crystal & symmetry & system & functional & result & experiment \\
\hline
CoAu & P4/mmm & - & r²SCAN & calculated E$_g$ 0.0 eV & - \\
ordered Mg$_{0.4}$Cd$_{0.6}$Te & P1 & Te-site Sb (Sb$_\text{Te}$) (site 5 of 5), substitution level 1/15 & PBE & a-axis lattice constant 4.638 Å; b lattice parameter 4.639 Å; length of lattice vector c 19.21 Å; mean dopant–neighbour distance over the 4 closest atoms 2.799 Å; change in average atomic volume -0.172 % & - \\
indium monoselenide (InSe) & R3m & freestanding sheet, 2L & PBE+D3(BJ) & electron affinity (EA) 4.5 eV & InSe (layered, R3m): electron affinity 4.45 eV (few layers) \\
AuGaSeTe & R3m & - & PBEsol & D(E) averaged from about 0.2 eV below to about 0.2 eV above E$_F$ 0.190 states/eV per atom; average electron speed at the Fermi level 3.936 10⁵ m/s & - \\